Simulation summary

tetragonal Ca2Sc2O5 (space group P4/mmm) was studied in HSE06 hybrid DFT, where its calculated lowest direct band-gap energy E_dir equals 3.833 eV. Within vdW-DF-cx, tetragonal SbGaO2Se (space group P4mm) (+1.5% biaxial strain parallel to (001)) is found to have a calculated lowest direct band-gap energy E_dir of 1.279 eV. Within HSE06 hybrid DFT, hexagonal NaSnSb (space group P6_3mc) is found to have a calculated lowest direct band-gap energy E_dir of 0.638 eV. Within HSE06 hybrid DFT, orthorhombic KNaNb2O6 (space group Pmm2) is found to have a calculated lowest direct band-gap energy E_dir of 3.432 eV. tetragonal Cs3Ag2I (space group P4/mmm) was studied in TASK, where its calculated lowest direct band-gap energy E_dir equals 2.285 eV. triclinic C18H12Br4 (space group P-1) (at 4 GPa) was studied in DSH (remark: doubtful: the k-mesh, or the interpolation on it, may be too coarse), where its calculated lowest direct band-gap energy E_dir equals 2.119 eV. trigonal Mo2S2SeTe (space group P3m1) (-1% biaxial strain parallel to (0001)) was studied in HSE03, where its calculated lowest direct band-gap energy E_dir equals 1.532 eV. Within DFT (PBEsol), triclinic SrSbVO5 (space group P-1) is found to have a calculated lowest direct band-gap energy E_dir of 2.262 eV. Within LAK, Sn2Ta2O7 (space group C2/m) is found to have a calculated lowest direct band-gap energy E_dir of 2.298 eV. triclinic C2H8ClN5O (space group P-1) (at 2 GPa) was studied in HSE06+D3, where its calculated lowest direct band-gap energy E_dir equals 5.898 eV. As measured, unstrained Ag3AsO4 (P-43n) has a band gap of 1.6 eV (powder). Within GW (G₀W₀@HSE06), rhombohedral Ag3AsO4 (space group R3c) ([11-20] axis strained uniaxially by +0.5%) is found to have a calculated lowest direct band-gap energy E_dir of 1.954 eV. K2GeF6 (space group Fm-3m) was studied in TPSSh, where its calculated lowest direct band-gap energy E_dir equals 8.006 eV. Within r2SCAN meta-GGA, monoclinic C20H8Cl4N2 (space group P2_1/c) (at 1 GPa) is found to have a calculated lowest direct band-gap energy E_dir of 0.486 eV. In the lab, CaAl2S4 (Fddd) shows an optical gap of 4.83 eV (at 13 K, by optical absorption, on a single crystal). tetragonal CaAl2S4 (space group I422) (+1.6% [100] uniaxial strain, lateral dimensions fixed) was studied in HSEsol, where its calculated lowest direct band-gap energy E_dir equals 4.678 eV. Within HSE06+D3, C2H10BN (space group P21/c) is found to have a calculated lowest direct band-gap energy E_dir of 7.755 eV. trigonal BiSH (space group P3m1) was studied in HSEsol (remark: doubtful: the gap is so narrow that the bands may be crossed or inverted), where its calculated lowest direct band-gap energy E_dir equals 1.509 eV.